hexagonal Sc3In by AM05 -> length of lattice vector a 6.351 Å, c 5.136 Å; vs experiment: a = 6.42, c = 5.18 Å (X-ray diffraction)
NaCl-type ThC by BLYP -> length of lattice vector a 5.427 Å; vs experiment: a = 5.34 Å (fcc)
YNi2B2C in I4/mmm by r2SCAN+D3 -> length of lattice vector a 3.506 Å, c 10.358 Å; vs experiment: a = 3.527, c = 10.553 Å (100 K)
eulytine (Bi4Si3O12) by DFT-PBE -> length of lattice vector a 10.457 Å; vs experiment: a = 10.287 Å (diffraction)
LaSbS2Br2 in P21/c by rev-vdW-DF2 -> length of lattice vector a 8.781 Å, cell length b 9.209 Å, c 17.123 Å, interaxial angle β 104.49 degrees
MgCr2O4 in Cmcm by r2SCAN0 -> length of lattice vector a 2.836 Å, cell length b 9.444 Å, c 9.618 Å; vs experiment: a = 2.851, b = 9.489, c = 9.679 Å (powder, X-ray diffraction, on the paper's own axes)
Cs2HgSe2 in Pbam by hybrid DFT (HSE06) -> length of lattice vector a 8.387 Å, cell length b 10.567 Å, c 4.835 Å; vs experiment: a = 8.185, b = 10.33, c = 4.711 Å (100 K, diffraction, on the paper's own axes)
Cs3Bi2Br9 in P-3m1 by AM05 -> length of lattice vector a 8.150 Å, c 10.028 Å; vs experiment: a = 7.969, c = 9.858 Å (trigonal (I), 300 K, powder XRD)